monoclinic Co2 Pd1 Pt1 [#12] by SevenNet-0 (machine-learned potential) (remark: without LO-TO splitting) → highest Γ-point phonon frequency 204 1/cm
rock-salt TiN [Fm-3m] by r2SCAN (remark: without LO-TO splitting) → highest Γ-point phonon frequency 523 1/cm
tetragonal NbAs (niobium arsenide) [#109], (001)-plane biaxial strain: +1% by PET-OMAD-S (machine-learned potential) (remark: without LO-TO splitting) → highest Γ-point phonon frequency 265 1/cm; vs observed: unstrained NbAs (body-centred tetragonal, non-centrosymmetric (C4v), I41md): highest zone-centre phonon = 275 cm⁻¹ (single crystal, 300 K, Raman spectroscopy)
InBSb2 [R3m] by PET-OMat-S (machine-learned potential) (remark: without LO-TO splitting) → highest Γ-point phonon frequency 491 1/cm
orthorhombic K3 P1 S2 Se2 [#42] by r2SCAN (remark: without LO-TO splitting) → highest Γ-point phonon frequency 546 1/cm
SrSc2ZrO6 [R32] by SevenNet-0 (machine-learned potential) (remark: without LO-TO splitting) → highest Γ-point phonon frequency 711 1/cm
B4N3P [Pmm2] by GFN1-xTB (tight binding) (remark: without LO-TO splitting) → highest Γ-point phonon frequency 1515 1/cm
TiSiC2 [P63mc] by PBE (remark: without LO-TO splitting) → highest Γ-point phonon frequency 784 1/cm
cubic Ni1 Sc1 [#221], (001)-plane biaxial strain: -1.5% by LDA (remark: without LO-TO splitting) → highest Γ-point phonon frequency 204 1/cm
Sn2CGe [Pmm2] by LDA (remark: without LO-TO splitting) → highest Γ-point phonon frequency 611 1/cm
rhombohedral Cd1 Mg1 O6 Sn2 [#146] by MACE-MPA-0 (machine-learned potential) (remark: without LO-TO splitting) → highest Γ-point phonon frequency 601 1/cm
hexagonal GaP (gallium phosphide) [#186], in the InP lattice by GFN1-xTB (tight binding) (remark: without LO-TO splitting) → highest Γ-point phonon frequency 243 1/cm; vs observed: unstrained GaP (F-43m): highest zone-centre phonon = 364.2 cm⁻¹ (far-infrared ellipsometry)